{"formula": "ordered Cd1.5Hg0.5MnTe3", "sg": "P3m1", "xc": "LDA", "remark": "not the ground state", "net magnetization [μB per atom]": 0.8}
{"formula": "Cd1 Na1 P1 Se4", "sg": "I-4", "case": "lattice fixed to that of NaCdPS4", "xc": "r²SCAN", "calculated min. direct gap [eV]": 2.340}
{"formula": "Hf2 N4 V1 Zr1", "sg": "P4mm", "case": "lattice fixed to that of Hf2ZrTiN4", "xc": "HSE06", "net magnetization [μB per atom]": 0.3}
{"formula": "At3 Ga2", "sg": "I4_1/amd", "case": "under biaxial strain of +1.5% in the (110) plane, other dimensions fixed", "xc": "r²SCAN", "⟨dNN⟩ [Å]": 3.380, "min. At–1NN distance [Å]": 3.362, "longest center-to-vertex distance in the At coordination polyhedron [Å]": 3.532}
{"formula": "Ba1 Sc1 Zn1", "sg": "P4/mmm", "xc": "OFR2", "calculated E_gap [eV]": 0.0}
{"formula": "half-Heusler ZrNiGe", "sg": "F-43m", "xc": "DD-RSH-CAM", "calculated E_gap [eV]": 0.5}
{"formula": "YAg2In4", "sg": "P4/mmm", "xc": "PET-MAD-S 1.6 (machine-learned potential)", "bulk modulus K [GPa]": 60}
{"formula": "PtNi2Al", "sg": "I-4m2", "xc": "r2SCAN+rVV10", "average DOS within approximately ±0.2 eV of the Fermi level [states/eV per atom]": 0.968, "average electron speed at the Fermi level [10⁵ m/s]": 2.567, "spin polarization P close to the Fermi level [%]": -69.25, "highest spin magnetic moment among all atomic sites [μB]": 0.552}
{"formula": "ordered In0.4Ga0.6As0.4Sb0.6", "sg": "Imm2", "xc": "M06", "calculated min. direct gap [eV]": 0.543}
{"formula": "Mn1 S2 Sc2 Se2", "sg": "P1", "xc": "PBEsol+SOC", "net magnetization [μB per atom]": 0.7}
{"formula": "Nb1 Ni1", "sg": "P4/mmm", "case": "lattice fixed to that of VNi", "xc": "PBEsol", "average DOS within approximately ±0.2 eV of the Fermi level [states/eV per atom]": 0.605, "average electron speed at the Fermi level [10⁵ m/s]": 5.824, "highest spin magnetic moment among all atomic sites [μB]": 0.000}
{"formula": "Cd2 Pb1 S3", "sg": "Imm2", "xc": "r²SCAN", "remark": "doubtful", "directional harmonic mean hole mass ⟨1/mh*⟩⁻¹ [m_0]": 1.262}
{"formula": "K1 Li1 O4 S1", "sg": "I-4", "xc": "TM", "volume [Å³ per atom]": 16, "expt.": "K1 Li1 O4 S1 (P63): volume 14.12 Å³/atom (diffraction)"}
{"formula": "chalcopyrite CuGaS2", "xc": "r²SCAN", "enthalpy of formation [eV/atom]": -0.7}
{"formula": "Cu5 Ni1 Sn2", "sg": "Amm2", "case": "lattice fixed to that of AgCu5Sn2", "xc": "vdW-DF-cx", "remark": "doubtful", "average DOS within approximately ±0.2 eV of the Fermi level [states/eV per atom]": 0.414}
{"formula": "Pt", "sg": "I4/mmm", "xc": "r²SCAN", "basal-plane resistivity due to electron-phonon scattering at 300 K [uOhm cm]": 5.396, "phonon-limited electrical resistivity ρc at 300 K [uOhm cm]": 4.349, "electron-phonon interaction constant lambda": 0.442, "electronic mean free path ℓ at 300 K [nm]": 9.096, "expt.": "Pt (Fm-3m): resistivity 10.5 μΩ cm (polycrystal, 293 K, handbook value), electron–phonon coupling constant 0.6 (empirical, from tunnelling, Tc and specific heat); Pt (fcc, Fm-3m): resistivity 11 μΩ cm (293 K)"}
{"formula": "In3 Mg3 Ni2 Ru1", "sg": "P-62m", "xc": "r²SCAN", "average DOS within approximately ±0.2 eV of the Fermi level [states/eV per atom]": 0.604}
{"formula": "YAlO3", "sg": "Pnma", "case": "-1.6% biaxial strain in the (001) plane", "xc": "r²SCAN", "lowest Γ-point phonon frequency excluding acoustic modes (imaginary reported as negative) [cm^-1]": 132.2, "orientationally averaged electronic relative permittivity εr,∞": 3.862, "mean long-wavelength refractive index": 1.965, "expt.": "unstrained YAlO3 (Pnma): refractive index 1.95 (single crystal, at 370 nm, Ce-activated); unstrained YAlO3 (orthorhombic distorted perovskite (Pbnm), Pnma): electronic permittivity 3.7 (single crystal, along c, 300 K, spectroscopic ellipsometry)"}
{"formula": "tetragonal BaTiO3", "sg": "P4mm", "xc": "PET-OMat-S (machine-learned potential)", "volume [Å³ per atom]": 14, "expt.": "volume 12.81 Å³/atom (298 K, diffraction)"}
{"formula": "C1 Si1", "sg": "Pnnm", "xc": "HSE06", "calculated E_gap [eV]": 1.2, "expt.": "C1 Si1 (6H, P63mc): band gap 3.0 eV (298 K)"}
{"formula": "ordered Ba0.25Sr0.5Ca0.25Se", "sg": "Cmmm", "case": "(010) biaxial strain, ε = +0.75%", "xc": "TPSSh", "calculated min. direct gap [eV]": 2.755}
{"formula": "Al3 Co4 Ge1", "sg": "P4/mmm", "case": "under biaxial strain of -3% in the (001) plane, other dimensions fixed", "xc": "PBEsol", "remark": "without LO-TO splitting", "highest Γ-point phonon frequency [cm^-1]": 435}
{"formula": "As1 Cl3 F2 Fr2 O1", "sg": "Cm", "xc": "LMBJ", "effective mass of electrons [m_0]": 1.74}
{"formula": "VNb2CN2", "sg": "Amm2", "xc": "optB88-vdW", "average DOS within approximately ±0.2 eV of the Fermi level [states/eV per atom]": 0.493}
{"formula": "SrCaRu2P2", "sg": "Imma", "xc": "optB88-vdW", "average DOS within approximately ±0.4 eV of the Fermi level [states/eV per atom]": 0.570}
{"formula": "Ca1 Sn2 Te3", "sg": "P-3m1", "xc": "r2SCAN+SOC", "calculated E_gap [eV]": 0.6}
{"formula": "PdNi2Al", "sg": "P4/mmm", "case": "at 2.5 GPa", "xc": "PBEsol", "volume [Å³ per atom]": 12}
{"formula": "C1 Ge4 Sn3", "sg": "Pm", "xc": "HSE06", "calculated E_gap [eV]": 0.0}
{"formula": "Al2 O6 W1", "sg": "P-31m", "case": "at a pressure of 5 GPa", "xc": "HSE06", "calculated min. direct gap [eV]": 4.337}
{"formula": "RbCsSc2S4", "sg": "P-6m2", "xc": "PBEsol", "bulk modulus K [GPa]": 51}
{"formula": "C54 TiSi2", "sg": "Fddd", "xc": "r2SCAN+rVV10", "average DOS within approximately ±0.2 eV of the Fermi level [states/eV per atom]": 0.346, "Drude plasma energy ħω_p averaged over directions [eV]": 5.345, "orientation-averaged ρλ product [10⁻¹⁶ Ω m²]": 11.97, "expt.": "plasma energy 4.2 eV (Drude fit to optical constants)"}
{"formula": "Cs1 I2", "sg": "C2/m", "case": "(100) biaxial strain, ε = -2%", "xc": "PBEsol", "volume [Å³ per atom]": 51}